First-principles data

LDA predicts that ordered Ga0.25Al0.75N (I-42m, #121) has a volume of 10.6 Å³ per atom.

r2SCAN+rVV10 gives Cu2WBr6 (R-3, #148) a density of states within about 0.2 eV of the Fermi level of 0.389 states/eV per atom, a spin polarisation near the Fermi level of 99.96 %, a shear modulus (Hill average) of 10.19 GPa, a Young's modulus (Hill average) of 26.72 GPa, an elastic constant C11 of 50.59 GPa and an elastic constant C12 of 26.77 GPa.

PET-OMAD-S (machine-learned potential) predicts that SrPb3S4 (R-3m) (-1% uniaxial strain along [1-100]) has an energy relative to the unstrained cell of 0.401 meV/atom and a uniaxial stress, positive in tension of -0.492 GPa.

SevenNet-0 (machine-learned potential) predicts that SrZn2Al2 (I4/mmm) has a shear modulus (Hill average) of 19.35 GPa, a Young's modulus (Hill average) of 52.04 GPa, an elastic constant C11 of 73.51 GPa, an elastic constant C12 of 35.87 GPa, an elastic constant C13 of 50.32 GPa and an elastic constant C33 of 97.66 GPa.

PBEsol predicts that BaSrAsI (R3m, #160) (-1.6% biaxial strain in the (11-20) plane) has an energy relative to the unstrained cell of 3.613 meV/atom and a mean in-plane stress, positive in tension of -0.920 GPa.

PBEsol gives CsRbTeF6 (P3, #143) a volume of 18.8 Å³ per atom.

r2SCAN predicts that Lu4SiGe3O14 (R-3m, #166) has a static permittivity of 18.8.

SevenNet-l3i5 (machine-learned potential) predicts that AgZnAsSe4 (I-4) has an energy of formation of -0.23 eV per atom.

rVV10 gives Mg4BrClI6 (Cm, #8) a bulk modulus of 19 GPa.

r2SCAN predicts that double perovskite Ba2ScTaO6 (Fm-3m) has a density of 7.091 g/cm³, a mean distance to the nearest neighbour of 2.193 Å, a lattice constant a of 8.237 Å and a mean distance from the Sc site to its 6 nearest neighbours of 2.120 Å. In the lab, Ba2ScTaO6 (Fm-3m) shows a = 8.226 Å (powder, synchrotron X-ray diffraction).

LDA gives Ti2AlN MAX phase (-2% uniaxial strain along [1-100]) a density of states within about 0.2 eV of the Fermi level of 0.440 states/eV per atom, an energy relative to the unstrained cell of 5.032 meV/atom and a uniaxial stress, positive in tension of -6.420 GPa.

PET-OMat-S (machine-learned potential) gives Zr2Zn2AlIn3 (Fmmm) a shear modulus (Hill average) of 50.83 GPa, a Young's modulus (Hill average) of 127.7 GPa, a highest zone-centre vibration of the computed cell of 266.0 cm⁻¹, an energy of mixing from ZrZnAl2 and ZrZnIn2 in the P4/mmm structure of 24.96 meV/atom, a Poisson's ratio (Hill average) of 0.256 and a longitudinal speed of sound in a polycrystal of 4.633 km/s.

rev-vdW-DF2 predicts that Y4AsBi2Sb (Cmmm, #65) (remark: doubtful: it includes the strain energy of another functional's geometry) has an energy of formation of -1.13 eV per atom.

TASK gives zinc-blende cadmium telluride (F-43m, #216) (+1.6% uniaxial strain along [110], other dimensions held) a computed smallest direct gap of 1.819 eV. Experimentally, unstrained CdTe (F-43m) has a band gap of 1.45 eV (298 K).

HSE06+D3(BJ) gives TiPt2Se5Te (Cm, #8) a computed band gap of 0.20 eV.

PBEsol gives Ti4GaN2S (P-6m2, #187) a lowest optical phonon at the zone centre (negative if imaginary) of 107.4 cm⁻¹, a resistivity from phonons at 300 K (in the basal plane) of 22.16 μΩ cm, a resistivity from phonons at 300 K (along c) of 60.88 μΩ cm, an electron-phonon coupling constant λ of 0.404 and an electrons' mean free path at 300 K of 5.157 nm.

r2SCAN predicts that PdNiGe (P4/nmm, #129) (+1% uniaxial strain along [001]) has a volume of 13.5 Å³ per atom.

r2SCAN predicts that InGaSSe2 (Cc) (-0.5% biaxial strain in the (010) plane) has a longest distance from Ga to its first shell of neighbours of 2.459 Å and a strain normal to the (010) plane of 0.177 %.

PET-OMAD-S (machine-learned potential) gives In3P2As (C222, #21) a bulk modulus of 61 GPa.

HSE06+D3 gives AlSBr (Pmn21, #31) a lowest optical phonon at the zone centre (negative if imaginary) of 43.95 cm⁻¹.

r2SCAN+rVV10 gives TiCuZn (P4mm, #99) (on the lattice of TiRhZn) a computed band gap of 0.00 eV.

PBEsol gives Sr2Zn2BiSbF2 (P4mm, #99) (on the lattice of Ba2Zn2BiSbF2) a lowest optical phonon at the zone centre (negative if imaginary) of 25.37 cm⁻¹.

TM gives AlGaPSb (Pmc21, #26) a mean electron mass of 0.19 electron masses.

r2SCAN+D3(BJ)-ATM predicts that HfTi2SiO8 (Cmm2, #35) (at 6 GPa) has a computed band gap of 2.15 eV.

HSE06 gives V4PdSi5 (P4/mmm, #123) a computed band gap of 0.00 eV.

PBEsol gives TiNb (Pm-3m) an elastic constant C44 of 2.11 GPa and a Poisson's ratio (Hill average) of 0.480.

PBEsol predicts that SnC5Si2 (Amm2, #38) has a density of states within about 0.2 eV of the Fermi level of 0.180 states/eV per atom.

PET-MAD-S 1.6 (machine-learned potential) gives In2Al5As7 (R3m, #160) (remark: without LO-TO splitting) a top optical phonon of 383 cm⁻¹.

HSE06 predicts that LiLaTe2 (P3m1, #156) has an energy of formation of -1.58 eV per atom.

r2SCAN gives KIrSe2 (P-3m1) a mean electron mass of 0.38 electron masses.

SCAN gives MgYZr2C (P4/mmm, #123) an energy of formation of -0.35 eV per atom.

PBEsol gives purple plague (AuAl2) (+1.2% biaxial strain in the (001) plane) a volume of 18.2 Å³ per atom. Experiment gives unstrained AuAl2 (Fm-3m) a volume of 18.00 Å³/atom (diffraction).